DFT results

| formula | symmetry | case | functional | cell volume per atom [Å^3/atom] | lab value |
|---|---|---|---|---|---|
| cubic ordered MgTe₀.₂₅Se₀.₇₅ | No. 221 | -2% (111) biaxial strain | PBEsol+D3(BJ)-ATM | 20.4 | - |
| rhombohedral Cd1 Pb3 S2 Se2 | No. 166 | - | HSE06 hybrid DFT | 26.2 | - |
| trigonal Cs1 K1 Na2 Te2 | No. 164 | - | DFT (PBEsol) | 36.4 | - |
| cubic Ag1 Au1 Ca2 | No. 225 | - | DFT (PBEsol) | 23.4 | - |
| cubic Re1 S1 Te1 | No. 216 | - | HISS | 21.1 | volume = 21.19 Å³/atom (diffraction) |
| orthorhombic Ca3 Pd2 | No. 71 | - | PET-OMAD-S (machine-learned potential) | 24.6 | - |
| tetragonal ordered W₀.₅Mo₀.₅Pt₂ | No. 123 | - | EAM (force field) | 15.6 | - |
| Ba2ZnSeO6 | Fm-3m | +1.2% biaxial strain in the (001) plane | r2SCAN meta-GGA | 12.8 | - |
| tetragonal Co2 Ga3 Mn1 | No. 123 | - | r2SCAN meta-GGA | 12.3 | - |
| rhombohedral Au1 F6 Sb1 | No. 148 | - | HSE06 hybrid DFT | 19.4 | - |
| orthorhombic ordered Mg₀.₇₅Zn₀.₂₅O | No. 44 | - | DFT (PBEsol) | 11.1 | - |
| A15 V3Ga | Pm-3n | - | PET-MAD-S 1.6 (machine-learned potential) | 13.5 | - |
| BaZnCd3 | I4mm | - | r2SCAN meta-GGA | 26.7 | - |
| cubic aluminium monotelluride (AlTe) | No. 225 | +0.75% strain applied along the [001] axis | SCAN | 24.7 | - |
| Mo4AlC2As | P-6m2 | - | MACE-MPA-0 (machine-learned potential) | 13.1 | - |
| tetragonal Ca4 Zn1 | No. 139 | - | optB88-vdW | 35.0 | - |
| tetragonal B3 P2 Sb1 | No. 115 | - | PET-MAD-S 1.6+D3(BJ) (machine-learned potential) | 13.5 | - |
| tetragonal ordered Mg₀.₂Zn₀.₈Te | No. 119 | - | MS-PBEl | 30.0 | - |
| NbTiSiGe3 | C2 | - | PET-OMAD-S (machine-learned potential) | 15.3 | - |
| cubic Cu2 Ga1 Zr1 | No. 225 | - | PET-OMat-S (machine-learned potential) | 15.1 | - |
| rhombohedral Mn1 Ni1 | No. 166 | - | HSE06 hybrid DFT | 13.8 | Mn1 Ni1 (P4/mmm): volume = 11.89 Å³/atom (diffraction) |
| monoclinic S2 Se3 Sr6 Te1 | No. 12 | - | r2SCAN meta-GGA | 30.9 | - |
| trigonal C4 Mo1 Si1 W2 | No. 156 | - | HSE12s+SOC | 11.9 | - |
| AlBP2 | P3m1 | +2% uniaxial strain along [11-20] | r2SCAN meta-GGA | 16.2 | - |